formula  symmetry  system  theory  remark  highest optical phonon frequency at Γ [cm^-1]  lab value
In2NP  Pmc21, orthorhombic  -2% uniaxial strain along [100]  SevenNet-l3i5+D3(BJ) (machine-learned potential)  without LO-TO splitting  468  -
MnRu2Co  Imm2, orthorhombic  -  PET-OMat-S (machine-learned potential)  without LO-TO splitting  269  -
CoTe (cobalt(II) telluride)  P63/mmc, hexagonal  +0.75% biaxial strain in the (0001) plane  MACE-MPA-0 (machine-learned potential)  without LO-TO splitting  224  -
GaInPSb  R3m, rhombohedral  -0.8% uniaxial strain along [0001]  PET-MAD-S 1.6 (machine-learned potential)  without LO-TO splitting  335  -
VCuBr2F  P2/m, monoclinic  -  PET-OMat-S (machine-learned potential)  without LO-TO splitting  511  -
strontiofluorite (strontium fluoride)  -  +2% biaxial strain in the (110) plane  PBE+D3(BJ)+SOC  without LO-TO splitting  293  unstrained SrF2 (fluorite, Fm-3m): highest zone-centre phonon 383 cm⁻¹ (300 K)
Hf2Zr3CN4  R-3m, rhombohedral  -  SevenNet-l3i5 (machine-learned potential)  without LO-TO splitting  581  -
half-Heusler HfPtGe  -  -  PET-OMat-S (machine-learned potential)  without LO-TO splitting  172  -
In2O  Pn-3m  -  DFT-PBE  without LO-TO splitting  255  -
Sr3BAsO3  P63/mmc, hexagonal  -  MACE-MPA-0 (machine-learned potential)  without LO-TO splitting  1193  -
Cu2InAlO4  P-3m1, trigonal  -  SevenNet-l3i5 (machine-learned potential)  without LO-TO splitting  741  -
h-boron nitride  -  -  rev-vdW-DF2  without LO-TO splitting  1346  highest zone-centre phonon 1367 cm⁻¹ (hexagonal, AA' stacking, infrared spectroscopy)
Sb2Se2Te  R3m, rhombohedral  -  DFT (LDA)  without LO-TO splitting  194  -
NbAsI  Cm, monoclinic  -  PET-OMat-S (machine-learned potential)  without LO-TO splitting  274  -
Cs2AuF4  I4/mmm  -  PET-MAD-S 1.6 (machine-learned potential)  without LO-TO splitting  401  -
MnAs2O6  P-31m, trigonal  -  revPBE  without LO-TO splitting  655  -